Calculated properties

crystal; space group; case; method; remark; result; measured
Cs1 F6 Hg1 Li1; #156; -; PBEsol; -; lowest zone-center optical phonon frequency (negative if imaginary) -45.61 1/cm; -
Cd2Hg2S3Se; Amm2; -; PBEsol; -; "lowest zone-center optical phonon frequency (negative if imaginary) 23.31 1/cm; lattice thermal conductivity at room temperature, averaged over x, y and z 1.805 W/(m·K); isotopically pure lattice thermal conductivity κ_pure at room temperature, averaged over x, y and z 1.821 W/(m·K)"; -
C3 Ti4 V2; #157; -; PBEsol; -; density of states N(E) averaged over approximately EF ± 0.2 eV 1.066 states/eV per atom; -
S8 Ta1 V2 W1; #156; -; rVV10; -; K0 54 GPa; -
Ga1 Ni2 Sb1; #187; constrained to the Ni2SnSb lattice; PBEsol; -; "basal-plane ρλ 7.221 10⁻¹⁶ Ω m²; bulk resistivity × MFP, c direction 17.22 10⁻¹⁶ Ω m²"; -
Ba5 P4; #64; biaxially strained by +3% in the (001) plane, cell otherwise fixed; PBEsol; without LO-TO splitting; highest Γ-point phonon frequency 363 1/cm; -
Ga2 Hf1 La1; #65; -; vdW-DF2; -; density of states N(E) averaged over approximately EF ± 0.4 eV 0.913 states/eV per atom; -
Ga2 Mg1 Zn2; #139; -; MACE-MPA-0 (machine-learned potential); -; heat of formation -0.03 eV per atom; -
Au3 In1 Zr4; #123; -; PBEsol; -; K0 132 GPa; -
Mo5 Nb2 Ta1; #139; -1.5% (001) biaxial strain; HSE06; -; "density of states N(E) averaged over approximately EF ± 0.2 eV 0.444 states/eV per atom; elastic strain energy 12.35 meV/atom; avg. in-plane stress (+ = tension) -8.191 GPa"; -
zirconium dialuminide (ZrAl2); #191; -4.5% [1-100] uniaxial strain; PET-MAD-S 1.6 (machine-learned potential); without LO-TO splitting; highest Γ-point phonon frequency 452 1/cm; -
Al2 Ga1 N4 Sc1; #6; -1% (100) biaxial strain; PBEsol on HSE06 bands+SOC; -; "μn (directional avg., T = 300 K) 592.8 cm²/Vs; electron mobility at room temperature averaged over directions in the strained plane 719.6 cm²/Vs; μe,⊥(300 K) along the strain-plane normal 339.1 cm²/Vs"; -
Au1 Ba2 In3; #8; pressure: 2 GPa; r²SCAN; -; density of states N(E) averaged over approximately EF ± 0.2 eV 0.666 states/eV per atom; -
hexagonal zirconium(II) oxide; -; +0.8% [1-100] uniaxial strain; HSE06; -; cell volume per atom 12.7 Å^3/atom; unstrained ZrO (Fm-3m): volume = 12.33 Å³/atom (diffraction)
Rb1 Rh1 Se2; #160; -; r²SCAN; -; electron band mass 0.36 m₀; -
Ga2 La2 Se3 Te1; #6; -; r²SCAN; -; heat of formation -1.51 eV per atom; -
tetragonal SrCuO2; -; +0.8% (001) biaxial strain; HSE06; -; "density of states N(E) averaged over approximately EF ± 0.2 eV 0.143 states/eV per atom; elastic strain energy 1.872 meV/atom; avg. in-plane stress (+ = tension) 2.801 GPa"; -
S2 Se4 Sn3; #156; +0.5% [0001] uniaxial strain; rVV10; -; lowest zone-center optical phonon frequency (negative if imaginary) 20.77 1/cm; -
Al2 Ga1 In2 N5; #8; -; PBEsol; doubtful; directional harmonic mean hole mass ⟨1/mh*⟩⁻¹ 0.394 m₀; -
Ag2 Cu1 Nb1 Te4; #111; -; PET-OMAD-S (machine-learned potential); -; K0 24 GPa; -
Pd1 Ru1 Zr4; #123; -; SevenNet-l3i5 (machine-learned potential); doubtful: it relaxed to a cell whose proportions differ from the given one's by over 8%; "elastic stiffness constant C44 25.83 GPa; Poisson's ratio (Voigt–Reuss–Hill average) 0.403; polycrystalline longitudinal elastic wave velocity vl 4.129 km/s; vt (polycrystal) 1.667 km/s; Debye temperature ΘD from the average sound velocity 205.9 K"; -
Ag4 Al1; #71; pressure: 15 GPa; HSE06; -; density of states N(E) averaged over approximately EF ± 0.2 eV 0.196 states/eV per atom; -
MgSeO4; Cmcm; -; r²SCAN; -; "lowest zone-center optical phonon frequency (negative if imaginary) 120.5 1/cm; lattice thermal conductivity at room temperature, averaged over x, y and z 8.469 W/(m·K); isotopically pure lattice thermal conductivity κ_pure at room temperature, averaged over x, y and z 8.595 W/(m·K)"; -
Fr2 I5 Nb1 Se1; #107; -; HSE06; -; theoretical E_gap 1.52 eV; -
Hf1 S1 Se3 Ti1; #156; -; r2SCAN+rVV10; doubtful: the gap is so narrow that the bands may be crossed or inverted; theoretical E_gap 0.03 eV; -
Cr1 Pb1 Ru2; #166; -; SevenNet-l3i5 (machine-learned potential); -; Debye temperature ΘD from the average sound velocity 250.1 K; -
Rb2AlF6; P-3m1; -; HSE06; -; cell volume per atom 16.2 Å^3/atom; -
HgZnTe2; P-4m2; +1.5% biaxial strain in the (001) plane; r²SCAN; -; cell volume per atom 32.2 Å^3/atom; -
Al1 Hf2 Na1 O6; #146; -; r²SCAN; -; cell volume per atom 11.5 Å^3/atom; -
Ni2 P2 Sc1; #139; -; PBEsol; -; "lowest zone-center optical phonon frequency (negative if imaginary) 151.4 1/cm; phonon contribution to the basal-plane electrical resistivity at room temperature 18.56 micro-ohm cm; phonon-limited resistivity along the c axis at room temperature 12.94 micro-ohm cm; λep 0.230; electron mean free path at room temperature 10.69 nm"; -
Hf1 Rh2 Sb2 Zr1; #160; -; PET-MAD-S 1.6+D3(BJ) (machine-learned potential); -; heat of formation -1.10 eV per atom; -
Ca1 Ga6 Ni1; #123; constrained to the CaAuGa6 lattice; MS1; -; density of states N(E) averaged over approximately EF ± 0.2 eV 0.370 states/eV per atom; -